Crystal  Space group  System  Theory  Remark  Result  expt.
LaSn4Te2  P-3m1  -  r2SCAN meta-GGA  -  V/N 38.7 A^3/atom  -
CaAg$_{2}$SiSe$_{4}$  I222  -  HSE06 hybrid DFT  -  computed lowest direct bandgap 1.31 eV  -
Be$_{2}$In$_{3}$Al$_{2}$Si$_{2}$N$_{9}$  Pna2$_{1}$  -  HSEsol  -  computed lowest direct bandgap 3.98 eV; computed E$_{gap}$ with SO coupling 3.89 eV; theoretical density 5.24 g cm⁻³; E$_{compound}$ − E$_{competing}$ phases 42 meV per atom  -
BaCuGa  P4/nmm  -  r2SCAN meta-GGA  -  theoretical density 5.05 g cm⁻³; cohesive energy per atom 3.20 eV atom⁻¹  -
NiAlGe  F-43m  -  r2SCAN meta-GGA  -  bulk modulus 137 GPa  -
Ag$_{3}$BiCl$_{6}$  R-3  (01-12) facet  r2SCAN meta-GGA  -  surface energy σ 0.17 J/m^2  -
RuBe$_{5}$  F-43m  -  r2SCAN meta-GGA  -  net magnetization 0.00 μB/atom  -
cubic SrVO3  Pm-3m  -  HSE06 hybrid DFT  -  V/N 11.3 A^3/atom  volume 11.35 Å³/atom (diffraction)
KC$_{4}$Bi$_{2}$Se  P2/m  -  r²SCAN+rVV10  -  DOS at the Fermi level 0.09 per eV per atom  -
Pa$_{3}$Zr$_{2}$N$_{5}$  R-3m  -  r2SCAN meta-GGA  -  shear elastic modulus 111 GPa; Young's modulus 288 GPa  -
CuTa$_{15}$B$_{16}$  Pmm2, No. 25  treated as non-magnetic  r2SCAN meta-GGA  -  V/N 11.1 A^3/atom  -
TiWAl$_{2}$  I4/mmm  (111) facet  r2SCAN meta-GGA  -  surface energy σ 2.10 J/m^2  -
Sr$_{2}$Ta$_{2}$O$_{7}$ (strontium pyrotantalate)  Cmcm  -  HSE06 hybrid DFT  -  computed lowest direct bandgap 4.46 eV  band gap 4.6 eV (powder)
TiTa$_{3}$Si$_{2}$  P2$_{1}$/m  (10-1) facet  r2SCAN meta-GGA  -  electron work function 4.34 eV  -
Ti$_{2}$VSnC$_{2}$Sb  P3m1  (0001) facet  r2SCAN meta-GGA  -  surface energy σ 0.07 J/m^2  -
YMgPd$_{2}$  Fm-3m  -  r2SCAN meta-GGA  -  shear elastic modulus 25 GPa; Young's modulus 70 GPa  -
MgGe(BO$_{3}$)$_{2}$  R-3  -  r2SCAN meta-GGA  -  V/N 8.7 A^3/atom  -
CsBa$_{2}$W$_{2}$ReO$_{12}$  C2/c  -  r2SCAN meta-GGA  -  theoretical density 5.89 g cm⁻³; E$_{compound}$ − E$_{competing}$ phases 16 meV per atom; cohesive energy per atom 6.05 eV atom⁻¹  -
Th$_{2}$NS  R-3m  (10-11) facet  r2SCAN meta-GGA  -  surface energy σ 1.23 J/m^2  -
CsLi$_{11}$Nb$_{12}$O$_{24}$  P-3  -  r2SCAN meta-GGA  -  bulk modulus 122 GPa  -
Al$_2$Bi$_2$KN$_3$Ti$_8$  No. 123  -  r2SCAN meta-GGA  the magnetic order is undecided  site magnetic moment (max.) 0.17 Bohr magnetons; magnetisation μ$_{0M}$ 0.06 T; Fermi-level spin polarization magnitude 37 %; energy advantage of parallel spin alignment over the best alternative arrangement 0.0 meV per magnetic atom  -
Cu$_{2}$NiSi  P2$_{1}$/m  -  r2SCAN meta-GGA  -  net magnetization 0.00 μB/atom  -
Hf3InB5  P-6m2  -  r2SCAN meta-GGA  -  computed E$_{gap}$ 0.00 eV  -
PbMo$_{2}$O$_{8}$  I-4  -  r²SCAN+U  -  enthalpy of formation -1.55 eV atom⁻¹  -